Calculated properties

Calculations on Y-site Ca (Ca_Y) in barium yttrium tantalum oxide (Ba2YTaO6) [I4/m] (1 out of 4) with r2SCAN meta-GGA yield a net spin magnetic moment per cell of 0.993 μ_B and a maximum local spin moment of 0.062 μ_B.
Calculations on Cu-site Ag (Ag_Cu) (6-fold site) in intermetallic ScCu5 [P6/mmm] (1 out of 30) with DFT-LDA yield an electronic density of states near the Fermi level (within about 0.4 eV) of 0.584 states/eV per atom.
Calculations on the (001) MgSi2O5 surface [Cmcm] (14.4 Å thick layer) with SevenNet-l3i5+D3(BJ) (machine-learned potential) yield a surface energy per unit area of 1.07 J m-2.
Calculations on a neutral vacant O site (Va_O) (next to 2 Ti) in strontium titanium tin oxide (Sr3Ti2SnO9) [P-3m1] (periodic cell with 30 atoms) with DFT (PBEsol) (remark: doubtful: the moment doesn't fit the electron count, so bands are partly filled on this k-mesh) yield a net spin magnetic moment per cell of 0.795 μ_B and a maximum local spin moment of 0.177 μ_B.
With DFT (PBEsol), we obtain for a (110)-oriented slab of intermetallic Ti3V (approximately 11 Å thick) a calculated band gap of 0.00 eV.
Calculations on a (11-20) film of Ti2GaN (about 9 Å thick (on the ordered crystal's own axes), with Zr for the outermost Ti) with DFT (PBEsol) yield an electronic density of states near the Fermi level (within about 0.2 eV) of 0.572 states/eV per atom, a spin polarization near the Fermi level of 4.46 % and a maximum local spin moment of 0.027 μ_B.
With HSE06 hybrid DFT, we obtain for the (100) intermetallic Hf2TiGa2 surface [P4/mbm] (6.9 Å thick layer) (remark: doubtful: it includes the strain energy of another functional's geometry) a surface energy per unit area of 2.27 J m-2.
Calculations on a free-standing 2D crystal of Hf2TiS5Se [Cm] (2L) with r2SCAN+D3(BJ) yield an E_vac − E_VBM of 6.28 eV.
With HSE06 hybrid DFT, we obtain for S-site N (N_S) (4-fold site) in tin sulfide (SnS) [Amm2] (1 out of 12) an electronic density of states near the Fermi level (within about 0.4 eV) of 0.134 states/eV per atom.
Calculations on Hg substituting for Ga in Cr6GaAs [Pm-3] (1 in 4) with r2SCAN meta-GGA yield a cell parameter a of 4.567 Å, a mean distance between the dopant and its 12 nearest neighbours of 2.636 Å and a per-atom volume change ΔV/V_0 of 1.884 %.
Calculations on a neutral vacant Pd site (Va_Pd) (site 3 of 5) in intermetallic Pd12AuIn3 [P4/mmm] (32-atom supercell, referenced to the pure elements) with r2SCAN+SOC (remark: doubtful: it includes the strain energy of another functional's geometry) yield a formation enthalpy of 1.11 eV.
With TASK, we obtain for the (001) intermetallic LaZr8 surface [I4/mmm] (6.8 Å thick layer) an electron work function of 2.90 eV.
With optB88-vdW, we obtain for intermetallic TiRu3RhAl3 [P4mm] an electronic density of states near the Fermi level (within about 0.4 eV) of 0.541 states/eV per atom.
Calculations on BiSb3Se4Te2 [Cm] with rVV10 yield a modulus of rigidity (Hill average) of 20.96 GPa, a VRH-averaged elastic modulus E of 52.62 GPa and a Poisson's ratio (Hill) of 0.256.
Calculations on zirconium niobium iron phosphide (Zr3NbFe4P4) [Pm] with DFT (PBEsol) yield an electronic density of states near the Fermi level (within about 0.4 eV) of 0.684 states/eV per atom, a modulus of rigidity (Hill average) of 136.2 GPa, a VRH-averaged elastic modulus E of 341.2 GPa, a max. Γ phonon freq. (computed cell) of 434.7 cm⁻¹, a formation energy referenced to the Pnma phases of ZrFeP and NbFeP of 2.962 meV per atom and a Poisson's ratio (Hill) of 0.252.
Calculations on indium aluminum arsenide (InAl3As4) [Pmm2] with DFT (PBEsol) yield a bulk modulus B of 68 GPa.
Calculations on a neutral Ni-on-Y antisite (14-fold site) in Y5Ni2Bi [Fmmm] (32-atom cell, from the pure elements) with vdW-DF2 (remark: doubtful: it includes the strain energy of another functional's geometry) yield a formation enthalpy of -0.53 eV.
With PET-MAD-S 1.6 (machine-learned potential), we obtain for the (010) surface of iridium rhodium germanide (IrRhGe4) [I4_1/amd] (8.3 Å thick layer) a surface energy per unit area of 1.05 J m-2.
With HSE06 hybrid DFT, we obtain for the (110) intermetallic Ti2Mo2Rh surface [I4/mmm] (8.8 Å thick layer) (remark: doubtful: it includes the strain energy of another functional's geometry) a surface energy per unit area of 2.66 J m-2.
Calculations on Ba2Sr3SnS6 [C2] with PET-MAD-S 1.6 (machine-learned potential) yield a bulk modulus B of 45 GPa.
Calculations on the (311) surface of L12 NbRu3 [Pm-3m] (7.0 Å film) with HSE06 hybrid DFT (remark: doubtful: it includes the strain energy of another functional's geometry) yield a surface energy per unit area of 2.91 J m-2.
Calculations on a neutral vacant Al site (Va_Al) (site 1 of 4) in intermetallic Ti3Al7 [P-1] (periodic cell with 30 atoms) with PBEsol+DMFT yield a maximum long-time d-shell magnetic moment in the paramagnetic phase of 0.161 μ_B and a maximum equal-time d-shell moment of 1.662 μ_B.
With WC, we obtain for the (101) surface of rutile SnO2 [P42/mnm] (10.7 Å film) a calculated direct band gap of 0.769 eV. When bulk SnO2 (rutile, P42/mnm) is measured, the band gap is 3.8 eV (powder, UV-vis-NIR diffuse reflectance).
Calculations on calcium palladium aluminum germanide (Ca2Pd3Al4Ge) [P-4m2] with GAM yield an electronic density of states near the Fermi level (within about 0.4 eV) of 0.448 states/eV per atom.